First-principles data

LiNbB2O6 in R-3, No. 148
functional: r2SCANh
static dielectric constant: 21.7

Mn2Sr2OSe2F2 in I4/mmm, No. 139
functional: HSE06
remark: without scattering by spins
lattice thermal conductivity along a at 300 K by the Boltzmann equation in HSE06: 2.02 W/(m K)
lattice thermal conductivity along b at 300 K by the Boltzmann equation in HSE06: 2.02 W/(m K)
lattice thermal conductivity along c at 300 K by the Boltzmann equation in HSE06: 1.02 W/(m K)
mean lattice thermal conductivity with one isotope of each element at 300 K by the Boltzmann equation in HSE06: 1.69 W/(m K)
lattice thermal conductivity in its best direction at 300 K by the Boltzmann equation in HSE06: 2.02 W/(m K)

B2OS2 in R3m, No. 160
functional: rev-vdW-DF2
formation energy: -1.11 eV per atom

Ta2SnO6 in C2/c, No. 15
functional: r2SCAN+rVV10
magnetic moment: 0.00 μB per atom

CuHg2GaTe4 in I-42m
functional: HSE06
computed band gap: 0.59 eV

W4UC4 in I4/m, No. 87
functional: r²SCAN
bulk modulus: 227 GPa

Tl2CdSnTe4 in I-42m
functional: r²SCAN
bulk modulus: 23 GPa

Mo2In5S4 in R-3m, No. 166
functional: r²SCAN
density: 5.98 g/cm³
energy above competing phases: 37 meV/atom
cohesive energy: 3.70 eV/atom
states at Fermi level: 0.31 per eV per atom

HfW2Re in Fm-3m
functional: r²SCAN
density: 18.60 g/cm³
energy above competing phases: 222 meV/atom
cohesive energy: 7.47 eV/atom
states at Fermi level: 0.33 per eV per atom

NaAsSe2 in Cc, No. 9, (010) slab
functional: r2SCAN+rVV10
remark: perhaps lowered by a distortion
surface energy: 0.29 J/m²

Mo2B in Fddd, (130) surface
functional: r²SCAN
work function: 4.71 eV

SnIn3O6 in C2, No. 5, NM calculation
functional: r2SCAN+rVV10
density: 6.99 g/cm³
cohesive energy: 4.64 eV/atom

ordered Mg0.25Zn0.75Sb in Pc, No. 7
functional: HSE06
computed least direct gap: 0.80 eV

FeKCs2F6 double perovskite
functional: r²SCAN
density: 4.27 g/cm³
energy above competing phases: -46 meV/atom
cohesive energy: 4.18 eV/atom

Co3Fe in Pm-3m, No. 221
functional: r²SCAN
volume: 11.1 Å³ per atom

ZrSe3 in P2_1/m, No. 11
functional: MPB, on r2SCAN+rVV10 with the gap of HSE06
remark: the shortest wavelength that was tried
shortest wavelength at which a waveguide's dispersion is anomalous: 1325 nm

BiTaO4 in Pnna
functional: HSE06
computed band gap: 4.54 eV
experiment: BiTaO4 (P-1): band gap 2.77 eV (powder, UV-visible diffuse reflectance)

InMg in I4_1/a, No. 88
functional: r²SCAN
bulk modulus: 45 GPa

TiZnN2 in I-42d, No. 122, (110) slab
functional: r²SCAN
surface energy: 1.83 J/m²

Nb3SiO6F6 in Im-3m, No. 229, (100) slab
functional: r²SCAN
work function: 5.17 eV

ReWVS6 in P6_3/m, No. 176
functional: r2SCAN+rVV10
volume: 17.8 Å³ per atom

MoSiC2 in R3m
functional: HSE06
computed least direct gap: 1.04 eV

RbCa2Y3In2Te8 in C2/m
functional: r²SCAN
shear modulus: 21 GPa
Young's modulus: 52 GPa

Cd3Ag in I4/mmm, No. 139
functional: G0W0 from r2SCAN
lifetime of electrons at 2 eV by G0W0: 12.5 fs
inelastic mean free path of electrons at 2 eV by G0W0: 22.5 nm
inelastic mean free path of electrons at 5 eV by G0W0: 5.3 nm
lifetime of holes at 2 eV by G0W0: 10.8 fs
inelastic mean free path of holes at 2 eV by G0W0: 14.5 nm